r2SCAN predicts that CaPt2ZnSn (P4/nmm) has a V/N of 20 Å³/atom.
PBEsol predicts that an isolated sheet of WTeO6 has a ΔE_f of -1.3 eV atom⁻¹.
PBEsol predicts that WNi4Al3 (I4/mmm) (-2% uniaxial strain along [001]) has a V/N of 12 Å³/atom.
PBEsol gives ZnTiGa2 (P4/mmm) a ΔE_f of -0.4 eV atom⁻¹.
SevenNet-0 (machine-learned potential) gives ordered Cd0.125Mg0.875S0.75Se0.25 (P3m1) (+2% equibiaxial strain in (0001)) a V/N of 25 Å³/atom.
r2SCAN gives L21 MnCo2Ge (-2% equibiaxial strain in (111)) a density of electronic states g(E) within roughly 0.2 eV on either side of the Fermi level of 0.301 states/eV per atom, an average v_F of 5.580 10⁵ m/s, a spin polarization around the Fermi energy of 83.93 %, a maximum spin magnetic moment on a single atom of 3.213 μB, a total energy per atom referenced to zero strain of 13.85 meV/atom and a ⟨σ_∥⟩ (tension positive) of -9.830 GPa. In the lab, unstrained MnCo2Ge (Fm-3m) shows an ordered moment of 3.25 μB (for Mn, XMCD).
vdW-DF predicts that thiourea (CH4N2S) (Pnma) (at 2 GPa) has an electron band mass of 1.40 mₑ.
MACE-MPA-0 (machine-learned potential) gives Pb2SnTi3O9 (P4/mmm) a V/N of 12 Å³/atom.